According to hybrid DFT (HSE06), hexagonal CsHfN4Re [P63, No. 173] has a computed band gap Eg of 2.72 eV.
At the DFT (r2SCAN) level, orthorhombic Co2FeSi [Cmcm, No. 63] (non-spin-polarized) shows a heat of formation of 0.05 eV atom⁻¹. Experiment gives Co2FeSi (Fm-3m) a formation enthalpy of -154 kJ/mol (powder, 298 K, high-temperature direct synthesis calorimetry).
According to hybrid DFT (HSE06), tetragonal CeGe2O8Pb [I-4, No. 82] has a computed direct gap Eg^dir of 2.28 eV.
According to DFT (r2SCAN), the (101) face of tetragonal Al2Li2Rh2SiZn [P-4m2, No. 115] has a surface energy of 1.13 J/m^2.
At the DFT (r2SCAN) level, orthorhombic AlCu2Er6 [Immm, No. 71] shows a heat of formation of -0.25 eV atom⁻¹.
According to r²SCANh, Ca23InPaW7O48 [P-1] has a computed band gap Eg of 4.12 eV.
According to r²SCAN+rVV10, trigonal N2Sc2Zr [P-3m1, No. 164] has a V/N of 14.3 Å^3/atom.
According to r²SCAN+rVV10, orthorhombic Cs2F2O11Sr3Ti4 [Fmm2, No. 42] has a V/N of 14.0 Å^3/atom.
According to r²SCAN+rVV10, the (001) face of monoclinic IrOsSSbSeTe [Pc, No. 7] (remark: may be polar) has a surface energy of 1.40 J/m^2.
According to DFT (r2SCAN), the (211) face of orthorhombic HfO2 [Pbca, No. 61] has an ionisation energy of 6.92 eV.
According to r²SCAN+rVV10, KLa2ThSb2Te2 [R-3m] has a bulk modulus B of 43 GPa.
According to DFT (r2SCAN), orthorhombic Nd2Te3 [Pnma, No. 62] has a heat of formation of -1.74 eV atom⁻¹. Experimentally, Nd2Te3 (phase not stated) has a formation enthalpy of -190 kcal/mol, or -1.65 eV/atom (298 K).
According to hybrid DFT (HSE06), tetragonal N5ReZn4 [I-4, No. 82] (elements: metals) has a formation energy of the most stable exchange antisite pair of 4.83 eV.
According to hybrid DFT (HSE06), monoclinic Hg3S2Se [Cc, No. 9] has a computed direct gap Eg^dir of 0.17 eV and a computed Eg (with SOC) of 0.14 eV.
At the DFT (r2SCAN) level, tetragonal F6MgZn2 [P42/mnm, No. 136] shows a heat of formation of -3.00 eV atom⁻¹.
At the DFT (r2SCAN) level, orthorhombic ordered BaGe0.5Si1.5 [Pnma, No. 62] shows a heat of formation of -0.50 eV atom⁻¹.
At the hybrid DFT (HSE06) level, monoclinic Ag2Cd2I12Mg3 [P2/m, No. 10] shows a computed band gap Eg of 3.30 eV.
At the hybrid DFT (HSE06) level, orthorhombic K3Nb2O9Ta [Cmm2, No. 35] shows a computed direct gap Eg^dir of 3.45 eV and a computed Eg (with SOC) of 3.08 eV.
According to rev-vdW-DF2, the (102) surface of InBi [P4/nmm] has a surface energy of 0.42 J/m^2.
According to HSE06, as a correction to r²SCAN+rVV10, the (10-14) face of rhombohedral B2O6PbZn [R-3, No. 148] (atoms: relaxed in HSE06) has an ionisation energy calculated with HSE06 of 8.57 eV and a HSE06 electron affinity of 5.56 eV.
At the r²SCANh level, monoclinic CaMoO5Zn [C2/m, No. 12] shows a magnetization M of 0.00 μ_B/atom.
At the DFT (r2SCAN) level, triclinic S36V19 [P1, No. 1] shows a maximum on-site magnetic moment of 1.73 Bohr magnetons, a saturation magnetisation μ_0M_s of 0.27 T, a magnitude of the spin polarization at the Fermi level of 100 % and a lowest energy among non-FM spin configurations, referenced to FM of 7.2 meV per magnetic atom.
According to r²SCAN+rVV10, triclinic Br2Cl4KPbRbSn [P-1, No. 2] has a rigidity modulus of 7 GPa and an E of 18 GPa.
At the DFT (r2SCAN) level, the (0001) face of rhombohedral CCaHf4N4 [R-3m, No. 166] (remark: on (0001), N next to Ca, H to N) shows a r2SCAN energy of NH3 fragments coadsorbed on neighboring sites of -0.50 eV.
At the r²SCANh level, monoclinic AuBi4O28RhSn6Y4 [P2, No. 3] shows a computed Eg (with SOC) of 1.43 eV, a D_calc of 7.70 g/cm³ and an E_hull (compound itself excluded from the hull) of 31 meV/atom.
According to DFT (r2SCAN), monoclinic AlFHfO3 [Pc, No. 7] has a bulk modulus B of 155 GPa.
According to r²SCAN+rVV10, LiAlTe2 [Pna21] has a heat of formation of -0.82 eV atom⁻¹.
According to DFT (r2SCAN), tetragonal C4Sc2V3 [I4/m, No. 87] has a magnetization M of 0.00 μ_B/atom.
At the DFT (r2SCAN) level, the (10-10) face of hexagonal MgO [P63/mmc, No. 194] shows an ionisation energy of 2.91 eV. In the lab, MgO (Fm-3m) shows an ionisation energy of 9.1 eV (UPS).
At the hybrid DFT (HSE06) level, rhombohedral Ca2IP [R-3m, No. 166] shows a computed direct gap Eg^dir of 2.74 eV and a computed Eg (with SOC) of 2.38 eV.
According to DFT (r2SCAN), orthorhombic AlF3KO3Ta [Ima2, No. 46] has a D_calc of 4.54 g/cm³, an E_hull (compound itself excluded from the hull) of 32 meV/atom and an energy of cohesion of 5.94 eV atom⁻¹.
According to DFT (r2SCAN), the (111) face of tetragonal AlHf2Ni2Sb [I-42d, No. 122] (non-spin-polarized) (remark: may be polar) has a surface energy of 2.09 J/m^2.